DFT results

Ga2AlSbAs2(11-20) slab [#156], thickness t = 6.2 Å | DFT (PBEsol) (remark: doubtful: the gap is so narrow that the bands may be crossed or inverted) | theoretical band-gap energy 0.08 eV
CoIrPdNi5Si8 [#6] | GFN1-xTB (tight binding) | atomic volume 14.0 Å3/atom
AlBAs2(11-20) slab [#160], thickness t = 9.1 Å | DFT-LDA | surface energy per unit area 0.76 J/m²
zinc-blende AlP | DFT (PBE) (remark: doubtful: it includes the strain energy of another functional's geometry) | formation enthalpy -0.64 eV atom⁻¹ [expt.: formation enthalpy = -166.5 kJ/mol (single crystal, 298 K)]
WGeSi [I4mm], Sn substituting for Ge, 1 in 9 | vdW-DF-cx (remark: doubtful: it includes the strain energy of another functional's geometry) | ΔE_sub 1.05 eV
Ga2InAsSb2 [I-4m2], (100) surface, 11.0 Å film | PBE+D3(BJ) | vacuum work function 4.39 eV
CdI2-type HfS2, two-dimensional (2D) nanosheet, 3-layer | DFT (PBE) | hole effective mass (harmonic mean over directions) 0.293 m0
MgZrN2 [R-3m], (11-20) surface, 9.7 Å film | r²SCAN+rVV10 (remark: doubtful: it includes the strain energy of another functional's geometry) | surface energy per unit area 2.80 J/m²
ScBi2FeO6 [#146], Zn incorporated on the Bi sublattice (site 1 of 2), 1 out of 6 | DFT (PBE) (remark: doubtful) | ΔE_sub 1.30 eV
Ge2SiC3 [#8] | DFT (PBE) | atomic volume 11.9 Å3/atom
ordered Zr0.5Ti0.5PtSi(100) slab [#31], thickness t = 7.7 Å | vdW-DF-C09 (remark: doubtful: it includes the strain energy of another functional's geometry) | surface energy per unit area 2.76 J/m²
Ge2SbGaTe2Se3 [#156] | rVV10 (remark: doubtful: the cell and its end members may not have kept one structure) | energy relative to the composition-weighted average of Ge2SbGaTe5 and Ge2SbGaSe5 in their P3m1 forms 14.23 meV atom⁻¹
ordered In0.2Ga0.8As(11-20) slab [#160], thickness t = 8.1 Å | DFT (r2SCAN) | VBM depth below vacuum 5.19 eV
TiPtSi2, (010) surface slab, ca. 9 Å thick, in the ordered crystal's own setting | DFT (PBEsol) | near-Fermi-level density of states (DOS, window half-width ≈ 0.2 eV) 0.588 states/eV per atom
RuNi3 [#59] | PET-OMat-S (machine-learned potential) | bulk elastic modulus 188 GPa
Hf5CN4 [Immm], neutral Hf vacancy (site 2 of 3), 30-atom cell | DFT (PBE) | near-Fermi-level density of states (DOS, window half-width ≈ 0.4 eV) 0.227 states/eV per atom
Au [#225] | DFT (r2SCAN) | atomic volume 17.5 Å3/atom [expt.: volume = 16.96 Å³/atom (diffraction)]
Fe3Ge(111) slab [#221], thickness t = 4.1 Å | DFT-LDA | magnetic moment 1.78 μB/atom
zinc-blende InSb(110) slab [#216], thickness t = 4.7 Å | revPBE | VBM depth below vacuum 4.72 eV [expt.: ionisation energy = 4.77 eV (single crystal, (110) face, 300 K, p-type, 5e14 cm-3, photoelectric emission)]
YScInN3(11-20) slab [#156], thickness t = 8.4 Å | DFT (PBE) | electron affinity 2.84 eV
MgZnO2 [R-3m], neutral O vacancy, 28-atom cell | HSE06@PBE | theoretical widest band gap in the vicinity of the Fermi level 3.365 eV | theoretical electronic gap between occupied and empty levels 3.365 eV [expt.: Mg0.5Zn0.5O (alloy): band gap = 4.5 eV (film)]
MoFe2B4 [Immm], (001) surface, 6.3 Å film | DFT (PBEsol) | magnetic moment 0.45 μB/atom
ordered GaP0.4As0.6 [#8], Si incorporated on the Ga sublattice (site 1 of 5), 1 out of 15 | DFT (PBEsol) | a 6.878 Å | cell length b 3.941 Å | lattice constant c 16.14 Å | ⟨d⟩ from the doped site to its 4 NNs 2.337 Å | change in cell volume per atom 0.216 %
1T-HfSe2 [P-3m1], sheet, 4 layers | HSE06@PBE | theoretical band-gap energy 1.11 eV [expt.: bulk HfSe2 (P-3m1): band gap = 1.1 eV]
SrPd2As2(100) slab [#139], thickness t = 8.7 Å | DFT (r2SCAN) (remark: doubtful) | near-Fermi-level density of states (DOS, window half-width ≈ 0.2 eV) 0.362 states/eV per atom
ordered Ga0.5Al0.5P0.25As0.75 [#156] | DFT (PBE) | a 4.007 Å | lattice constant c 13.18 Å
HfRhGe [#189] | DFT (r2SCAN) | atomic volume 16.3 Å3/atom
CaCdMo2O8 [#82], Nb incorporated on the Mo sublattice (site 2 of 2), 1 out of 4 | DFT (PBEsol) | theoretical widest band gap in the vicinity of the Fermi level 2.492 eV | theoretical electronic gap between occupied and empty levels 0.000 eV
HfVS4 [#7] | MACE-MPA-0 (machine-learned potential) | atomic volume 18.0 Å3/atom
HfTiN [#65], B incorporated on the N sublattice (next to 4 Hf and 2 Ti), 1 out of 8 | DFT (PBE) | ΔE_sub 2.85 eV
ordered Hg0.5Zn0.5S [#156], neutral native S interstitial, 36-atom cell, chemical potentials of the pure elements | DFT (PBEsol) | E_form 1.25 eV
Ta2NbC3 [#164], neutral Nb vacancy, 24-atom cell, chemical potentials of the pure elements | PET-OMat-S (machine-learned potential) | E_form 3.75 eV